DFT results

Within RPBE, Sc5InN6 [P2/m] is found to have a mean atomic volume of 12 A^3/atom.
zinc-blende ZnSe [F-43m] (+3% biaxial strain in the (001) plane) was studied in Stillinger-Weber (force field), where its mean atomic volume equals 23 A^3/atom. When unstrained ZnSe (F-43m) is measured, the volume is 22.55 Å³/atom (diffraction).
Sn3N4 [P63/m] (at 20 GPa, started as P63) was studied in PBEsol, where its mean atomic volume equals 13 A^3/atom.
ScGeSbTe4 [R3m, rhombohedral] (under biaxial strain of +1% in the (0001) plane) was studied in r²SCAN+rVV10, where its mean atomic volume equals 30 A^3/atom.
BiV3Sb [R-3m, rhombohedral] was studied in PBEsol, where its mean atomic volume equals 18 A^3/atom.
AlAgNiRu [F-43m, cubic] was studied in PBE, where its mean atomic volume equals 14 A^3/atom.
MoN [I4/mmm] was studied in PBE+D3(BJ), where its mean atomic volume equals 11 A^3/atom. When MoN (P63mc) is measured, the volume is 10.01 Å³/atom (diffraction).
Within MACE-MPA-0+D3(BJ) (machine-learned potential), In6P3As2Sb [P3m1] (-1% biaxial strain in the (0001) plane) is found to have a mean atomic volume of 28 A^3/atom.